Computed values

At the DFT (PBEsol) level, MnPdP (space group Pmmn) (spins 90° spiral) shows a volume of 12.8 Å³/atom.

At the r2SCAN meta-GGA level, orthorhombic Pt2Ni3IrAl6 (space group Amm2) shows a volume of 12.9 Å³/atom.

According to HSE06 hybrid DFT, tetragonal MnCo2Al3 (space group P4/mmm) (remark: doubtful) has a volume of 13.1 Å³/atom.

At the r2SCAN meta-GGA level, trigonal AuAg5Sn6 (space group P-3m1) shows a volume of 23.1 Å³/atom.

When Pb3P2O8 (C2/c) is measured, the volume is 15.05 Å³/atom (diffraction). At the rev-vdW-DF2 level, monoclinic Pb3P2O8 (space group C2/m) (remark: doubtful: it relaxed to a cell whose proportions differ from the given one's by over 8%) shows a volume of 13.6 Å³/atom.

Experiment gives ScPO4 (I41/amd) a volume of 10.50 Å³/atom (diffraction). At the DFT (PBEsol) level, orthorhombic ScPO4 (space group Cmcm) shows a volume of 11.8 Å³/atom.

According to PET-OMAD-S (machine-learned potential), monoclinic TiNiCu2 (space group P21/m) (under biaxial strain of -1% in the (001) plane) has a volume of 12.1 Å³/atom.

According to DFT (PBEsol), monoclinic Zr2Au4Cd3 (space group C2/m) (remark: doubtful: it relaxed to a cell whose proportions differ from the given one's by over 8%) has a volume of 18.8 Å³/atom.

At the GFN1-xTB (tight binding) level, tetragonal V3MoC4 (space group I4/mmm) shows a volume of 8.9 Å³/atom.

At the MACE-MPA-0 (machine-learned potential) level, orthorhombic Pd5AuIn4 (space group Immm) shows a volume of 19.7 Å³/atom.

According to optB88-vdW, monoclinic Ge2H6Zn (space group P21/c) has a volume of 14.2 Å³/atom.

At the DFT (PBEsol) level, cubic TiTa15 (space group Pm-3m) shows a volume of 17.6 Å³/atom.

At the DFT (PBEsol) level, DyAuPd4 (space group F-43m) shows a volume of 16.9 Å³/atom.

According to BEEF-vdW, hexagonal CoGe (space group P6/mmm) has a volume of 14.0 Å³/atom.

According to AM05, tetragonal ZrMnPt2 (space group I-4m2) (parallel spins) has a volume of 15.7 Å³/atom.

At the MACE-MPA-0 (machine-learned potential) level, rhombohedral Sr3BiO6 (space group R-3) (uniaxial strain ∥ [0001]: -0.5%) shows a volume of 17.2 Å³/atom.